Comparing methods with experiment: lattice constant a

### K2NiF4-type Cs2CdCl4
| source | value | notes |
|---|---|---|
| HSE06 hybrid DFT | 5.334 Å | calculated |
| DFT (PBE) | 5.368 Å | calculated |
| expt. | 5.26 Å | diffraction |

### hexagonal NbSi2
| source | value | notes |
|---|---|---|
| r2SCAN meta-GGA | 4.796 Å | calculated |
| DFT (PBE) | 4.813 Å | calculated |
| DFT (PBEsol) | 4.769 Å | calculated |
| expt. | 4.785 Å | CrSi2 type (C40), X-ray diffraction |
| expt. | 4.79 Å | hexagonal, powder, X-ray diffraction |

### rock-salt CaTe (Fm-3m)
| source | value | notes |
|---|---|---|
| DFT (PBE) | 6.399 Å | calculated |
| HSE06 hybrid DFT | 6.381 Å | calculated |
| vdW-DF-cx | 6.317 Å | calculated |
| r2SCAN meta-GGA | 6.387 Å | calculated |
| PBE0 | 6.381 Å | calculated |
| DFT (PBEsol) | 6.298 Å | calculated |
| revPBE+D3 | 6.265 Å | calculated |
| DFT-LDA | 6.213 Å | calculated |
| expt. | 6.345 Å | rocksalt |
| expt. | 6.356 Å | NaCl type, 298 K |
| expt. | 6.34 Å | rock-salt, 298 K |

### LiIrF6 (R-3)
| source | value | notes |
|---|---|---|
| r2SCAN meta-GGA | 4.983 Å | calculated |
| DFT (PBE) | 5.263 Å | calculated |
| expt. | 5.061 Å | diffraction |

### LaAg2Si2 (I4/mmm)
| source | value | notes |
|---|---|---|
| r2SCAN meta-GGA | 4.312 Å | calculated |
| DFT (PBEsol) | 4.259 Å | calculated |
| expt. | 4.295 Å | diffraction |

### SrNiSn3 (I4mm)
| source | value | notes |
|---|---|---|
| r2SCAN meta-GGA | 4.745 Å | calculated |
| expt. | 4.74 Å | diffraction |
| expt. | 4.717 Å | X-ray powder diffraction |

### Cr2S3 (R-3)
| source | value | notes |
|---|---|---|
| DFT (PBEsol) | 5.787 Å | calculated |
| DFT-LDA | 5.673 Å | calculated |
| expt. | 5.939 Å | rhombohedral |
| expt. | 5.94 Å | - |

### rock-salt BiSe
| source | value | notes |
|---|---|---|
| DFT (PBE) | 6.162 Å | calculated |
| DFT (PBEsol) | 6.058 Å | calculated |
| PBE+D3(BJ) | 6.077 Å | calculated |
| r2SCAN meta-GGA | 6.126 Å | calculated |
| expt. | 5.99 Å | halite, 298 K |

### RbLiCrO4 (P31c)
| source | value | notes |
|---|---|---|
| r2SCAN meta-GGA | 5.362 Å | calculated |
| HSE06 hybrid DFT | 5.422 Å | calculated |
| expt. | 5.402 Å | single crystal, 293 K, single-crystal X-ray diffraction |

### BaSnF6 (R-3)
| source | value | notes |
|---|---|---|
| r2SCAN meta-GGA | 7.386 Å | calculated |
| DFT (PBE) | 7.616 Å | calculated |
| expt. | 7.428 Å | single crystal, single-crystal X-ray diffraction |

### CsLaS2 (R-3m)
| source | value | notes |
|---|---|---|
| DFT (PBEsol) | 4.285 Å | calculated |
| r2SCAN meta-GGA | 4.334 Å | calculated |
| HSE06 hybrid DFT | 4.33 Å | calculated |
| DFT (PBE) | 4.35 Å | calculated |
| expt. | 4.303 Å | - |
| expt. | 4.306 Å | α-NaFeO2 type, X-ray diffraction |

### MnBr2 (P-3m1)
| source | value | notes |
|---|---|---|
| DFT (PBEsol) | 3.783 Å | calculated |
| MS2 | 3.843 Å | calculated |
| DFT (PBE) | 3.875 Å | calculated |
| rev-vdW-DF2 | 3.829 Å | calculated |
| r2SCAN meta-GGA | 3.863 Å | calculated |
| r2SCAN0 | 3.885 Å | calculated |
| rVV10 | 3.872 Å | calculated |
| r2SCAN+rVV10 | 3.831 Å | calculated |
| expt. | 3.868 Å | CdI2 type |
| expt. | 3.869 Å | CdI2 type |

### AgTaF6 (P42/mcm)
| source | value | notes |
|---|---|---|
| r2SCAN meta-GGA | 5.005 Å | calculated |
| DFT (PBEsol) | 5.011 Å | calculated |
| expt. | 4.995 Å | single crystal, single-crystal X-ray diffraction |

### B2 AuMg (Pm-3m)
| source | value | notes |
|---|---|---|
| DFT (PBEsol) | 3.257 Å | calculated |
| DFT (PBE) | 3.303 Å | calculated |
| r2SCAN meta-GGA | 3.268 Å | calculated |
| expt. | 3.259 Å | CsCl type |

### Pd3Bi2S2 (I213)
| source | value | notes |
|---|---|---|
| r2SCAN meta-GGA | 8.39 Å | calculated |
| expt. | 8.31 Å | cubic, chiral, 300 K, powder XRD |
| expt. | 8.303 Å | 293 K, X-ray powder diffraction |
| expt. | 8.31 Å | vymazalováite, cubic |

### GdVO4 (I41/amd)
| source | value | notes |
|---|---|---|
| optB88-vdW | 7.234 Å | calculated |
| DFT (PBE) | 7.28 Å | calculated |
| r2SCAN+D3 | 7.19 Å | calculated |
| PBE0 | 7.22 Å | calculated |
| r2SCAN0 | 7.187 Å | calculated |
| DFT (PBEsol) | 7.187 Å | calculated |
| HSE06 hybrid DFT | 7.222 Å | calculated |
| DFT-LDA | 7.11 Å | calculated |
| expt. | 7.199 Å | powder |
| expt. | 7.21 Å | 298 K, powder XRD |
| expt. | 7.213 Å | - |
| expt. | 7.211 Å | zircon type, X-ray diffraction |